[HSE06] monoclinic ordered Sr0.25Ca0.75Pt2 in Cm: average DOS within approximately ±0.4 eV of the Fermi level = 0.474 states/eV per atom
[rVV10] orthorhombic InAl3P2As2 in Amm2, neutral As vacancy (next to 2 Al and 2 In), 32-atom host supercell, chemical potentials taken from the elemental phases (remark: doubtful: it includes the strain energy of another functional's geometry): formation energy = 1.95 eV
[PBEsol] orthorhombic In4Ga3Sb7 in Imm2, Ti incorporated on the In sublattice (site 1 of 4), 1/8 substitution (remark: doubtful: the moment doesn't fit the electron count, so bands are partly filled on this k-mesh): calculated HOMO-LUMO gap = 0.000 eV
[LDA] cubic HfMn4Al in F-43m: average DOS within approximately ±0.4 eV of the Fermi level = 1.287 states/eV per atom
[DD-r²SCANH] orthorhombic In3AlP2Sb2 in Cmm2, neutral Sb on the Al site, supercell of 32 atoms: calculated maximum bandgap in the neighbourhood of the Fermi energy = 0.677 eV, calculated HOMO-LUMO gap = 0.677 eV
[r2SCAN] monoclinic Pb4SnSe4Te in Cm, neutral Sn on the Se site (site 2 of 4), supercell of 30 atoms: calculated maximum bandgap in the neighbourhood of the Fermi energy = 0.235 eV, calculated HOMO-LUMO gap = 0.000 eV [observed: undoped Pb4SnSe4Te (alloy, Fm-3m): band gap = 0.14 eV (300 K, handbook value)]
[PBEsol+D3] (100) tetragonal Cs2SnCl2I2 surface in I4/mmm, 5.5 Å thick film (remark: doubtful: it includes the strain energy of another functional's geometry): surface energy = 0.22 J m⁻²
[Stillinger-Weber (force field)] wurtzite ZnTe in P63mc: V/N = 28.4 Å³/atom [observed: volume = 27.59 Å³/atom (diffraction)]